Computed values

1. Cu4Ni2SiGeO10 [No. 8], [001] axis strained uniaxially by +2.25%: PBEsol (remark: doubtful: two programs disagree under PBEsol) near-Fermi-level density of states (DOS, window half-width ≈ 0.4 eV) 0.353 states/eV per atom
2. Sr3CaAu6Ag2 [F222], at 2 GPa: BLYP near-Fermi-level density of states (DOS, window half-width ≈ 0.4 eV) 0.351 states/eV per atom
3. Ti5Cd3 [No. 65]: PET-MAD-S 1.6 (machine-learned potential) (remark: without LO-TO splitting) highest Γ-point phonon frequency 239 cm⁻¹
4. Rb3ErV2O8 [No. 164]: r2SCAN (remark: not the ground state) maximum local spin moment 2.927 Bohr magnetons
5. ScPd2Ni [No. 123], ferromagnetic (001) planes stacked antiferromagnetically: BEEF-vdW near-Fermi-level density of states (DOS, window half-width ≈ 0.4 eV) 0.890 states/eV per atom, maximum local spin moment 0.000 Bohr magnetons
6. CuGeF6 [No. 2]: PBEsol (remark: doubtful: the gap is so narrow that the bands may be inverted) hole conductivity effective mass (directional harmonic mean) 7.339 mₑ
7. Ca2GeSe4 [No. 65]: HLE17 reflectance at 589 nm 18.28 %, n(589 nm) 2.432, extinction coefficient at 589 nm 0.354, n(193 nm) 1.793, extinction coefficient at 193 nm 2.390
8. Li3TaSe4 [I-42m]: HSEsol calculated E_g^dir 3.362 eV
9. PbSeS [No. 115]: LDA near-Fermi-level density of states (DOS, window half-width ≈ 0.2 eV) 0.353 states/eV per atom
10. CuAg3C4N4S4 [P1]: PBEsol theoretical density 3.809 g/cm^3, nearest-neighbor distance averaged over all atoms 1.507 Å, cell parameter a 5.832 Å, cell parameter along the b axis 5.981 Å, lattice constant c 7.818 Å, mean first-shell distance ⟨R⟩ for the Cu site 1.853 Å
11. Co3Pd [No. 59], keeping the Co3Ni lattice: r2SCAN total magnetic moment per atom 1.42 μB/atom
12. SrInCuS2Se [No. 63]: r2SCAN formation enthalpy -1.12 eV/atom
13. iron platinum [No. 51]: MVS near-Fermi-level density of states (DOS, window half-width ≈ 0.4 eV) 0.714 states/eV per atom, maximum local spin moment 3.166 Bohr magnetons [experiment: FePt (chemically ordered): ordered moment = 2.8 μB (for Fe, neutron diffraction)]
14. BaFe2Se4 [No. 87]: PBEsol (remark: not the ground state) cell parameter a 7.764 Å, lattice constant c 5.177 Å, theoretical density 6.012 g/cm^3, nearest-neighbor distance averaged over all atoms 2.408 Å, shortest Se nearest-neighbour distance 2.247 Å, longest Se–X distance (X = first-shell neighbor) 2.247 Å [experiment: a = 8.015, c = 5.494 Å (295 K, powder X-ray diffraction)]
15. Cs2SCl4Br2 [No. 139]: PBEsol calculated energy band gap 1.84 eV
16. α-calcium fluoride, ε_biax = -1.5% in the (110) plane: r2SCAN calculated E_g^dir 8.328 eV [experiment: unstrained CaF2 (fluorite, Fm-3m): smallest direct gap = 11.7 eV (single crystal, Γ15-Γ1 interband transition, above exciton peak, reflection spectra)]
17. WRhPtPd [P4mm]: LDA (remark: doubtful: it includes the strain energy of another functional's geometry) formation enthalpy -0.20 eV/atom
18. HfZrTi2Pd4Cu4Ga4 [I-42m], at 5 GPa: r2SCAN cell parameter a 6.048 Å, lattice constant c 12.64 Å, theoretical density 9.515 g/cm^3, nearest-neighbor distance averaged over all atoms 2.625 Å, shortest Hf nearest-neighbour distance 2.686 Å, longest Hf–X distance (X = first-shell neighbor) 3.182 Å
19. Zn2Hg2SSe2Te [No. 38], keeping the Zn2Cd2SSe2Te lattice: B1WC (remark: doubtful: the run may have ended in a false, metastable or unconverged electronic or spin state) optical transition energy (median) 3.844 eV
20. TaCoNi2 [No. 139]: r2SCAN formation enthalpy -0.20 eV/atom
21. C10H6Ga2F4N4 [No. 12]: HISS electron effective mass 2.71 mₑ
22. NiRhF6 [No. 163]: MACE-MPA-0 (machine-learned potential) softest optical mode frequency at q = 0 (negative if unstable) 97.10 cm⁻¹
23. Hf3TaC4 [No. 221]: r2SCAN formation enthalpy -1.10 eV/atom
24. CuMoSe4 [P-1]: r2SCAN near-Fermi-level density of states (DOS, window half-width ≈ 0.4 eV) 0.505 states/eV per atom
25. C8H4N2 [P21/c]: HSE06+D3 calculated energy band gap 4.34 eV
26. InAlNAs [No. 160]: r2SCAN theoretical density 5.156 g/cm^3, nearest-neighbor distance averaged over all atoms 2.139 Å, cell parameter a 3.718 Å, lattice constant c 37.25 Å, ⟨d⟩ from the N site to its 4 NNs 2.134 Å
27. MgAu5Ag2 [No. 139]: PBEsol softest optical mode frequency at q = 0 (negative if unstable) 54.91 cm⁻¹
28. V3SnO8 [No. 3], ε_biax = +1.5% in the (100) plane: r2SCAN cell parameter a 4.465 Å, cell parameter along the b axis 5.592 Å, lattice constant c 5.012 Å, theoretical density 5.301 g/cm^3, nearest-neighbor distance averaged over all atoms 1.870 Å, shortest V nearest-neighbour distance 1.823 Å
29. Sr3Hf2S7 [No. 139]: HSE06 calculated E_g^dir 1.792 eV, hole conductivity effective mass (directional harmonic mean) 0.691 mₑ
30. CsRbPdSi2 [No. 156]: PBEsol bulk modulus B_0 19 GPa
31. Co2Ni3Pd3 [No. 10], [010] axis strained uniaxially by +1%: SevenNet-l3i5 (machine-learned potential) cell volume per atom 12.7 Å³ per atom
32. TiNi2Ga [No. 123]: HSE06 cell volume per atom 12.8 Å³ per atom [experiment: TiNi2Ga (Fm-3m): volume = 12.71 Å³/atom (diffraction)]